Computed values

At the DFT-LDA level, Co4Ti3Al (No. 229) shows a magnetization M of 0.13 μB/atom.
At the HSE06 hybrid DFT level, K3AgCr2O8 (No. 164) shows a computed Eg (direct) of 3.669 eV.
At the DFT (PBEsol) level, CsRbZrCl6 (F-43m) (remark: doubtful) shows a hole conductivity effective mass (directional harmonic mean) of 1.681 m0.
According to DFT-LDA, CdHgSSe (No. 156) has an elastic stiffness c44 of 11.98 GPa, an isotropic Poisson ratio (VRH) of 0.411, a polycrystalline longitudinal sound velocity of 3.576 km s⁻¹, a vt (polycrystal) of 1.391 km s⁻¹ and an elastic-constant Debye temperature TD of 159.3 K.
According to PET-MAD-S 1.6 (machine-learned potential), LaTaO4 (Cmc21) (-1.5% biaxial strain in the (001) plane) has a strain energy per atom of 3.953 meV atom⁻¹ and a ⟨σ∥⟩ (tension positive) of -3.141 GPa.
At the revTPSS level, Mg3O2Te (No. 164) shows a volume of 14.5 Å³ per atom.
As measured, MgO (Fm-3m) has a Young's modulus of 310 GPa (ceramic, 298 K), a Poisson's ratio of 0.18 (298 K) and a longitudinal speed of sound of 9.71 km/s (Voigt-Reuss-Hill average of measured elastic constants). As measured, MgO (periclase, Fm-3m) has a transverse speed of sound of 6.05 km/s (298 K, isotropic aggregate (VRH)). As measured, MgO (phase not stated) has a shear modulus of 132 GPa (100 K, isotropic average). At the SevenNet-0 (machine-learned potential) level, zinc-blende MgO shows a Voigt–Reuss–Hill shear modulus of 45.46 GPa, an isotropic Young's modulus in the Voigt–Reuss–Hill (VRH) scheme of 120.0 GPa, an energy relative to wurtzite of 16.74 meV atom⁻¹, an isotropic Poisson ratio (VRH) of 0.320, a polycrystalline longitudinal sound velocity of 7.943 km s⁻¹ and a vt (polycrystal) of 4.090 km s⁻¹.
According to DFT (PBE), AgHgIn6 (P-6m2) (-1% biaxial strain in the (0001) plane) has a volume of 25.3 Å³ per atom.
According to DFT (PBEsol), ZrMoCS (No. 186) (P3m1 site ordering, fraction of unlike pairs = 100%) has a N(E) within ~0.4 eV of EF of 0.491 states/eV per atom and a total energy with respect to the P-6m2 configuration with 100% unlike-atom pairs of -6.239 meV atom⁻¹.
At the WC level, SnPSe3 (C2/m) shows a hole conductivity effective mass (directional harmonic mean) of 0.401 m0.
Measurements on ScAlO3 (Pnma) find a bulk modulus of 218 GPa (isothermal equation of state from diffraction to 5.2 GPa). At the rigid-ion Morse (force field) level, ScAlO3 (No. 155) (R3 site ordering, fraction of unlike pairs = 29%) shows a K0 of 239 GPa.
At the GFN1-xTB (tight binding) level, SiGe (R3m) (+0.8% biaxial strain in the (0001) plane) shows a volume of 23.4 Å³ per atom.
In the lab, GaInO3 (β-Ga2O3 type, C2/m) shows a band gap of 3.3 eV (approximate). According to HSE06@PBE, GaInO3 (No. 167) has a computed bandgap of 2.69 eV.
According to r2SCAN meta-GGA, BaAlSi (P-6m2) (-0.5% biaxial strain in the (0001) plane) has a computed bandgap of 0.00 eV.
As measured, NaSb (monoclinic, P21/c) has a density of 4.03 g/cm³ (calculated from crystal structure). According to r2SCAN meta-GGA, NaSb (No. 194) has a crystallographic density Dx of 3.282 g/cc, an average distance from each atom to its closest neighbor of 2.984 Å, an a of 5.324 Å, a lattice parameter c of 5.968 Å and a minimum distance from Na to any other atom of 2.984 Å.
According to DFT (PBE), Ti2CdPb (No. 47) has a longest Pb–X distance (X = first-shell neighbor) of 3.084 Å.
At the DFT (PBEsol) level, RuFe2Pt (P4/mmm) (remark: not the ground state) shows a N(E) within ~0.2 eV of EF of 1.491 states/eV per atom, a Fermi-surface average of vF of 2.161 10⁵ m/s, a spin polarization near the Fermi level of -31.38 % and a maximum atom-resolved spin moment of 2.492 Bohr magnetons.
According to PET-OMat-S (machine-learned potential), PbSi5C2Ge4 (No. 8) has a Voigt–Reuss–Hill shear modulus of 54.19 GPa, an isotropic Young's modulus in the Voigt–Reuss–Hill (VRH) scheme of 133.2 GPa, an isotropic Poisson ratio (VRH) of 0.229, a polycrystalline longitudinal sound velocity of 5.656 km s⁻¹, a vt (polycrystal) of 3.353 km s⁻¹ and an elastic-constant Debye temperature TD of 414.3 K.
At the DFT (PBEsol) level, In5AlAs6 (P-4m2) (at 6 GPa) shows a hole conductivity effective mass (directional harmonic mean) of 0.070 m0.
At the PET-OMAD-S (machine-learned potential) level, Ti2Ru3RhAl2 (P4/mmm) (+2% biaxial strain in the (001) plane) shows a strain energy per atom of 13.22 meV atom⁻¹ and a ⟨σ∥⟩ (tension positive) of 7.591 GPa.
At the PET-OMat-S (machine-learned potential) level, RbGe2AsBr2 (No. 187) shows a volume of 29.3 Å³ per atom.
At the r2SCAN meta-GGA level, Ta2Nb2MoRuN6 (No. 174) shows a volume of 11.3 Å³ per atom.
Experiment gives unstrained La2CuO4 (Cmce) a density of 7.03 g/cm³ (single crystal, annealed in N2). Experiment gives unstrained La2CuO4 (K2NiF4 type, I4/mmm) a = 3.77, c = 13.25 Å. According to DFT (PBEsol), T-La2CuO4 (No. 139) (+3.6% equibiaxial strain in (110)) has an a of 3.765 Å, a lattice parameter c of 13.52 Å, a crystallographic density Dx of 7.043 g/cc, an average distance from each atom to its closest neighbor of 2.159 Å, a minimum first-shell coordination distance d_min of Cu of 1.882 Å and a longest Cu–X distance (X = first-shell neighbor) of 1.882 Å.
At the DFT (PBE) level, Mg3SSe2 (No. 44) shows an average electron effective mass of 0.21 m0.